DFT results

La4Ag3Zn (P4/mmm, no. 123) / r2SCAN / softest optical mode frequency at q = 0 (negative if unstable) 37.06 1/cm
AgSnSb (F-43m, no. 216) / PBEsol+D3(BJ) / formation energy per atom 0.0 eV/atom
YScIn2N4 (Cmmm, no. 65) / HSE06 / computed minimum vertical band gap 1.048 eV
K5H4F (R-3m, no. 166) / r2SCAN+D3(BJ) / average electron effective mass 0.56 mₑ
Ti2SbS (R3m, no. 160) / HSE12s+SOC / computed electronic band gap 0.0 eV
ε-cobalt monosilicide / GFN1-xTB (tight binding) (remark: without LO-TO splitting) / highest optical phonon frequency at Γ 411 1/cm [lab value: highest zone-centre phonon 420 cm⁻¹ (single crystal, infrared reflectivity)]
PbMg4S3Se2 (C2/m, no. 12) / r2SCAN / avg. NN distance at the Mg site (6 neighbors) 2.709 Å
Ba3HfTi2O9 (P-3m1) / PBEsol / computed electronic band gap 2.2 eV
ZrNbRuC (P63mc) / AM05 / electronic DOS in a window of about ±0.2 eV centered on the Fermi energy 0.539 states/eV per atom
BaRhCoSb2 (I-4m2) / TASK / magnetic moment per atom 0.4 μB per atom
Co4Rh (I4/m, no. 87) / PBEsol+SOC / magnetic moment per atom 1.5 μB per atom
Pb2CdS3 (P-3m1) / PBEsol / Debye temperature (elastic) 221.5 K
catangasite (Ca3Ga3Si2TaO14) / DSH+SOC / computed electronic band gap 7.7 eV
Al4SbBi3 (P-43m) / HSE12s / elastic stiffness c44 37.03 GPa / Poisson's ratio (Voigt–Reuss–Hill average) 0.252 / vL (polycrystal) 3.928 km s⁻¹ / isotropic aggregate VS 2.263 km s⁻¹ / Debye temperature (elastic) 237.5 K
La2SeSO6Cl2 (Pm, no. 6) / r2SCAN / static dielectric constant 9
HfMoSe4 (C2/m, no. 12) / HSE06 / magnetic moment per atom 0.3 μB per atom
In4BAs2PSb2 (Cm, no. 8), ε_biax = -2.4% in the (001) plane / r2SCAN (remark: without LO-TO splitting) / highest optical phonon frequency at Γ 579 1/cm
rhombohedral dibismuth tritelluride, at 6 gigapascals / GFN1-xTB (tight binding) / volume 28 Å^3/atom [lab value: Bi2Te3 (R-3m) at ambient pressure: volume 33.87 Å³/atom (diffraction)]
MnCuGa (P63/mmc, no. 194) / SevenNet-l3i5 (machine-learned potential) / G_VRH 38.57 GPa / E_Hill 99.58 GPa / elastic stiffness c11 175.6 GPa / elastic stiffness c12 99.83 GPa / elastic stiffness c13 32.77 GPa / elastic stiffness c33 96.17 GPa
TlNaTeBr4Cl2 (C2) / r2SCAN (remark: doubtful) / average electron effective mass 1.00 mₑ
Ca3Zn (Pm-3m, no. 221), keeping the Ca3Mg lattice / HSE06 / electronic DOS in a window of about ±0.2 eV centered on the Fermi energy 0.817 states/eV per atom
ordered Sn0.8Si0.2S0.8Se1.2 (P3m1, no. 156) / MGGAC / reciprocal of the direction-averaged inverse hole effective mass 0.651 mₑ
Ga5NAs4 (I-4, no. 82) / r2SCAN+SOC / volume 20 Å^3/atom
IrOI2 (Immm, no. 71) / vdW-DF3-opt2 / volume 24 Å^3/atom
Mg4AlSn (P4/mmm, no. 123) / r2SCAN / ρ × λ parallel to the c axis 22.17 10⁻¹⁶ Ω m²
NaTe (P63/mmc, no. 194) / PET-MAD-S 1.6 (machine-learned potential) / formation energy per atom -0.8 eV/atom [lab value: NaTe (phase not stated): formation enthalpy -173.3 kJ/mol, or -0.8981 eV/atom]
PdPbBr6 (R-3m, no. 166) / PBEsol / elastic stiffness c11 8.68 GPa / elastic stiffness c12 5.30 GPa / elastic stiffness c13 7.61 GPa / elastic stiffness c33 43.18 GPa / elastic stiffness c44 10.25 GPa
ordered ScTe0.5Se1.5 (P1, no. 1), ε_biax = -3% in the (010) plane / r2SCAN / energy relative to the unstrained structure 11.26 meV atom⁻¹ / mean in-plane stress σ∥ (positive = tensile) -2.406 GPa
La3As2Se (Immm), on the lattice of La3As2S / SevenNet-0 (machine-learned potential) (remark: without LO-TO splitting) / highest optical phonon frequency at Γ 163 1/cm
WRh7 (Fm-3m, no. 225) / HSE06 / Poisson's ratio (Voigt–Reuss–Hill average) 0.248 / vL (polycrystal) 6.374 km s⁻¹ / isotropic aggregate VS 3.688 km s⁻¹ / Debye temperature (elastic) 509.6 K
ordered Mg0.5Zn0.5S (Pna21, no. 33), ε_biax = -0.5% in the (001) plane / r2SCAN / volume 21 Å^3/atom
Ga2InNSb2 (Cm, no. 8) / HSEsol+SOC / volume 23 Å^3/atom